{"formula": "EuAl2Ge2", "sg": "P-3m1", "xc": "r2SCAN", "single-crystal elastic constant C11 [GPa]": 133, "single-crystal elastic constant C12 [GPa]": 39.4, "single-crystal elastic constant C13 [GPa]": 31.9, "single-crystal elastic constant C33 [GPa]": 102, "single-crystal elastic constant C44 [GPa]": 44.4, "single-crystal elastic constant C14 [GPa]": 11.4}
{"formula": "TaW", "sg": "Cm", "xc": "r2SCAN", "single-crystal elastic constant C44 [GPa]": 79.0, "single-crystal elastic constant C55 [GPa]": 83.8, "single-crystal elastic constant C66 [GPa]": 74.9, "single-crystal elastic constant C15 [GPa]": 8.5, "single-crystal elastic constant C25 [GPa]": 1.8, "single-crystal elastic constant C35 [GPa]": -12.7}
{"formula": "Na2BeCl4", "sg": "Pnma", "xc": "HSE06", "calculated VBM–CBM gap [eV]": 7.00}
{"formula": "SrCaSe2", "sg": "P4/nmm", "xc": "r2SCAN+rVV10", "single-crystal elastic constant C11 [GPa]": 91.1, "single-crystal elastic constant C12 [GPa]": 40.5, "single-crystal elastic constant C13 [GPa]": 16.8, "single-crystal elastic constant C33 [GPa]": 117, "single-crystal elastic constant C44 [GPa]": 25.5, "single-crystal elastic constant C66 [GPa]": 49.4}
{"formula": "Zn2GaSiAs4", "sg": "I-42m", "xc": "r2SCAN", "closest Si–As contact distance [Å]": 2.37, "closest Zn–As contact distance [Å]": 2.44, "closest Ga–As contact distance [Å]": 2.45}
{"formula": "La2MgCSb", "sg": "P4/mmm", "xc": "r2SCAN", "closest Mg–C contact distance [Å]": 2.20, "closest La–C contact distance [Å]": 2.66, "closest La–Sb contact distance [Å]": 3.45}
{"formula": "La2OSe2", "sg": "Ibam", "xc": "r2SCAN", "Pugh ratio (K/G)": 2.55, "longitudinal wave speed cL [km/s]": 4.28, "transverse acoustic velocity [km/s]": 2.17, "average elastic wave velocity vm [km/s]": 2.44, "ΘD [K]": 250, "minimum lattice contribution to the thermal conductivity [W/(m K)]": 0.57}
{"formula": "LaNi2B2", "sg": "C2/c", "xc": "r2SCAN", "ΔHf [eV/atom]": -0.48}
{"formula": "Sr2PtP3", "sg": "Fmmm", "xc": "r2SCAN", "plasma frequency [eV]": 3.17, "square root of the mean-square Fermi velocity [×10⁵ m/s]": 5.02, "resistivity–mean free path product (ρλ) [×10⁻¹⁶ Ω m²]": 27.7, "minimum unscreened plasma frequency [eV]": 1.61, "Drude plasma energy (maximum over directions) [eV]": 4.62, "resistivity × MFP along the best axis [×10⁻¹⁶ Ω m²]": 14.4}
{"formula": "W3Te2Se4", "sg": "P-6m2", "xc": "r2SCAN shifted to the HSE06 gap with spin–orbit coupling", "ordinary refractive index at 589 nm": 4.51, "refractive index at 589 nm for light polarized along c": 3.40}
{"formula": "AgAlGeSe4", "sg": "I-4", "xc": "r2SCAN+rVV10", "volume [Å³/atom]": 25.4}
{"formula": "SrPd2Ge", "sg": "R-3m", "xc": "r2SCAN", "400–700 nm absorption cross section per volume of a sphere in water in the small-particle limit [μm²/μm³]": 37, "700–1350 nm absorption cross section per volume of a sphere in water in the small-particle limit [μm²/μm³]": 2.8}
{"formula": "Mg8RhPd2", "sg": "C2/m", "xc": "r2SCAN", "resistivity × MFP, worst axis [×10⁻¹⁶ Ω m²]": 16.7}
{"formula": "CaLa2H8", "sg": "Immm", "xc": "HSE06", "calculated direct band gap [eV]": 2.84, "calculated fundamental gap including spin–orbit effects [eV]": 2.02}
{"formula": "LaPd3S4", "sg": "Pm-3n", "xc": "r2SCAN", "bulk elastic modulus [GPa]": 108}
{"formula": "Ca6Ge2NF", "sg": "Fm-3m", "xc": "r2SCAN", "ΔHf [eV/atom]": -1.35}
{"formula": "Li3MnCr2Se6", "sg": "C2/m", "xc": "r2SCAN", "average QTAIM atomic volume of Li [Å3]": 3.8, "average QTAIM atomic volume of Mn [Å3]": 11.2, "average QTAIM atomic volume of Cr [Å3]": 10.7, "average QTAIM atomic volume of Se [Å3]": 30.1}
{"formula": "Pt6Ge5", "sg": "P21/m", "xc": "r2SCAN", "electronic density of states at the Fermi level N(EF) [per eV per atom]": 0.18}
{"formula": "SrCu5In2", "sg": "Immm", "xc": "r2SCAN", "ε2^inter(0.5 eV)": 85, "ε2^inter(0.75 eV)": 59, "ε2^inter(1 eV)": 48, "ε2^inter(1.25 eV)": 32, "ε2^inter(1.5 eV)": 20, "ε2^inter(2 eV)": 9.7}
{"formula": "V6MoAl", "sg": "Amm2", "xc": "r2SCAN", "nearest-neighbour spacing d(V–V) [Å]": 2.52, "closest V–Mo contact distance [Å]": 2.60, "closest V–Al contact distance [Å]": 2.61}
{"formula": "LaRuIn5", "sg": "P4/mmm", "xc": "r2SCAN", "400–700 nm absorption cross section per volume of a sphere in water in the small-particle limit [μm²/μm³]": 14, "700–1350 nm absorption cross section per volume of a sphere in water in the small-particle limit [μm²/μm³]": 5.9}
{"formula": "BaPdBi2", "sg": "Cmcm", "xc": "r2SCAN+rVV10", "bare conduction-electron plasma energy Ep [eV]": 3.54, "unscreened plasma energy (minimum over polarisation directions) [eV]": 2.18, "energy of the lowest-lying plasmon [eV]": 10.55, "localised surface plasmon Q factor (−ε1/ε2) for 633 nm light": 0.09, "opaque-surface solar absorptance α_sol [%]": 46, "visible light transmittance of a 10 nm film [%]": 37}
{"formula": "RbInO2", "sg": "R-3m", "xc": "r2SCAN", "electron density-of-states effective mass [m0]": 0.31, "effective density of states for electrons at room temperature [per cm³]": 4.3e+18, "energy distance from the lowest conduction band to the next [eV]": 2.88, "mh* [m0]": 2.5, "DOS effective mass m*_DOS (holes) [m0]": 12, "Nv at room temperature [per cm³]": 1e+21}
{"formula": "AuCOCl", "sg": "Cmcm", "xc": "r2SCAN+rVV10", "volume [Å³/atom]": 20.3}
{"formula": "Cs2MnP4O12", "sg": "P21/c", "xc": "r2SCAN+U", "volume [Å³/atom]": 15.8, "measured": "volume 15.71 Å³/atom (diffraction)"}
{"formula": "LaMgZn2Si2", "sg": "P-3m1", "xc": "r2SCAN", "plasma frequency [eV]": 5.09, "square root of the mean-square Fermi velocity [×10⁵ m/s]": 8.10, "resistivity–mean free path product (ρλ) [×10⁻¹⁶ Ω m²]": 16.1, "minimum unscreened plasma frequency [eV]": 3.46, "Drude plasma energy (maximum over directions) [eV]": 5.73, "resistivity × MFP along the best axis [×10⁻¹⁶ Ω m²]": 12.9}
{"formula": "Hf6ON", "sg": "R-3", "xc": "r2SCAN", "bare conduction-electron plasma energy Ep [eV]": 2.63, "unscreened plasma energy (minimum over polarisation directions) [eV]": 2.27, "energy of the lowest-lying plasmon [eV]": 14.23, "opaque-surface solar absorptance α_sol [%]": 48, "visible light transmittance of a 10 nm film [%]": 26, "width of the photon-energy range with hyperbolic dispersion [eV]": 0.00}
{"formula": "Cs2Be2F7", "sg": "C2/m", "xc": "r2SCAN", "μ0M [T]": 0.063, "spin polarization of the density of states at the Fermi level [%]": -100}
{"formula": "Pd3Cu12Au", "sg": "P4/mmm", "xc": "r2SCAN", "400–700 nm absorption cross section per volume of a sphere in water in the small-particle limit [μm²/μm³]": 21, "700–1350 nm absorption cross section per volume of a sphere in water in the small-particle limit [μm²/μm³]": 3.9}
{"formula": "Ag2MnF8", "sg": "C2/m", "xc": "r2SCAN+U", "antiferromagnetic-to-paramagnetic transition temperature [K]": 33, "magnetic transition temperature (MFA) [K]": 75, "Weiss temperature [K]": -27, "magnon bandwidth [meV]": 40, "maximum magnon velocity [km/s]": 6.7, "spin-wave velocity along the slowest direction [km/s]": 2.0}
{"formula": "RbTlPuCl6", "sg": "Cc", "xc": "r2SCAN+U", "principal EFG component Vzz at the Rb site [×10²¹ V/m²]": 0.90, "asymmetry parameter of the electric field gradient at Rb": 0.25, "size of the Rb NMR quadrupolar coupling CQ [MHz]": 2.91, "highest nuclear quadrupole resonance frequency of rubidium [MHz]": 1.47, "principal EFG component Vzz at the Tl site [×10²¹ V/m²]": 1.80, "asymmetry parameter of the electric field gradient at Tl": 0.29}
{"formula": "Mg3CuGa3", "sg": "C2/m", "xc": "r2SCAN", "remark": "metallic, and in good metals electrons carry most of the heat", "Pugh ratio (K/G)": 2.23, "longitudinal wave speed cL [km/s]": 4.76, "transverse acoustic velocity [km/s]": 2.52, "average elastic wave velocity vm [km/s]": 2.82, "ΘD [K]": 319, "minimum lattice contribution to the thermal conductivity [W/(m K)]": 0.79}